[DFT-PBEsol] hexagonal Sr2PdSiC6 (#187), wavelength: 800, thickness: 10: chroma C* = 24, share of sunlight that a flat surface absorbs = 43 %, transmittance of daylight through a film 10 nm thick = 64 %, width of the hyperbolic range of photon energy = 0.51 eV, contrast of the reflectance between polarisations at 800 nm = 47 points
[DFT (r2SCAN)] CaZnPH (P3m1): volume = 15.8 Å³/atom
[r2SCAN+rVV10] AcBrCl2 (Cmcm): magnetic moment = 0.00 μB/atom
[r2SCAN, of the electrons alone, at long wavelengths] monoclinic Ti2O3S (#5): refractive index = 2.669, birefringence = 0.666
[r2SCAN+rVV10] trigonal Sn4Sb5Te3 (#164): width of the hyperbolic range of photon energy = 0.00 eV, chroma C* = 1, lightness L* = 93, redness a* = 0.00, yellowness b* = 1, least plasma energy over polarisations = 3.87 eV
[r2SCAN+rVV10] orthorhombic ordered K0.525Na0.475Cl (#44): volume = 26.4 Å³/atom
[phonons at Γ and the response to a field (r2SCAN+rVV10)] trigonal LuAgTe2 (#156), temperature: 300, bands: hse06, carriers: electrons, doping: 19: static permittivity, as AMSET was given it = 15.2, polar phonon's effective energy = 19 meV
[an independent-particle absorption spectrum (r2SCAN+D4, shifted to HSE06's gap)] orthorhombic SbSeI (#62) (remark: by direct transitions alone, 0.11 eV above the indirect gap): photon energy at which absorption reaches 1 per μm = 2.12 eV
[r2SCAN, of the electrons alone, at long wavelengths] rhombohedral NaSbF6 (#148): birefringence = 0.007, refractive index = 1.391
[r2SCAN+rVV10] rhombohedral KTlO2 (#166): formation energy = -1.25 eV/atom
[hybrid DFT (HSE06)] monoclinic WSb2O6 (#7): calculated band gap = 2.86 eV [experimental value: WSb2O6 (P-1): band gap = 2.38 eV (nanostructure, UV-vis absorption edge of a suspension)]
[DFT (r2SCAN)] TiPN3 (C2/c): volume = 9.8 Å³/atom
[DFT (r2SCAN)] tetragonal LaInSb2 (#129): volume = 30.0 Å³/atom
[r2SCAN, of the electrons alone, at long wavelengths] monoclinic Sr(SCN)2 (#15): refractive index = 1.801, birefringence = 0.302
[hybrid DFT (HSE06)] orthorhombic CsSbO2 (#57): calculated least direct gap = 4.09 eV
[PBEsol, for the best-conducting or the mean polarisation] TiWO4 (C2/m), wavelength: 633, thickness: 200: energy of the lowest plasmon for the best-conducting or the mean polarisation = 10.14 eV
[optB86b-vdW] orthorhombic TlInBr2 (#59): volume = 32.7 Å³/atom
[r2SCAN+rVV10] monoclinic SnICl (#11): lowest optical vibration at Γ = 23 cm⁻¹, highest vibration at Γ, with the longitudinal shift = 268 cm⁻¹, least principal static permittivity = 7.43
[hybrid DFT (HSE06)] orthorhombic CuZn2AlS4 (#31): calculated least direct gap = 3.22 eV
[DFT (r2SCAN)] cubic sodium tungsten bronze (NaWO3): least plasma energy over polarisations = 5.40 eV, share of sunlight that a flat surface absorbs = 22 %, transmittance of daylight through a film 200 nm thick = 3 %
[r2SCAN, for the best-conducting or the mean polarisation] hexagonal CaGaGe (#194) (remark: above a zero of ε1 at 0.55 eV that is too damped to count): energy of the lowest plasmon for the best-conducting or the mean polarisation = 13.74 eV
[vdW-DF3-opt2] orthorhombic IrSiP (#31): volume = 15.2 Å³/atom
[DFT (r2SCAN)] TlBiSb (P-6m2): density = 9.69 g/cm³, energy above competing phases = 89 meV/atom, cohesive energy = 2.24 eV/atom, states at Fermi level = 0.46 per eV per atom
[DFT (r2SCAN)] MoOBr2 (C2/m): least plasma energy over polarisations = 0.57 eV, share of sunlight that a flat surface absorbs = 62 %, plasmonic quality −ε1/ε2 at 633 nm = 0.00, reflectance at 633 nm = 37 %, transmittance of daylight through a film 10 nm thick = 82 %
[DFT (r2SCAN)] monoclinic Ag2HgAl2Se5 (#8): volume = 25.6 Å³/atom
[DFT (r2SCAN)] tetragonal Ba2Hg (#139): volume = 45.7 Å³/atom [experimental value: volume = 44.66 Å³/atom (diffraction)]
[r2SCAN with the coupling to phonons] monoclinic Th2RhAu (#11): Sommerfeld coefficient γ in r2SCAN = 11.27 mJ/(mol K²)
[r2SCAN+rVV10] orthorhombic AgBiBr4 (#74): magnetic moment = 0.00 μB/atom
[DFT (r2SCAN)] orthorhombic K2TiO3 (#63): electronic permittivity = 3.14
[hybrid DFT (HSE06)] orthorhombic InSnBr3 (#63): calculated least direct gap = 2.36 eV
[hybrid DFT (HSE06)] tetragonal CuZn2GaS4 (#82): volume = 19.4 Å³/atom [experimental value: CuZn2GaS4 (I-42m): volume = 19.03 Å³/atom (299 K, diffraction)]
[DFT-PBE] NbCO4 (Cmm2): density = 2.94 g/cm³, energy above competing phases = 50 meV/atom, cohesive energy = 6.57 eV/atom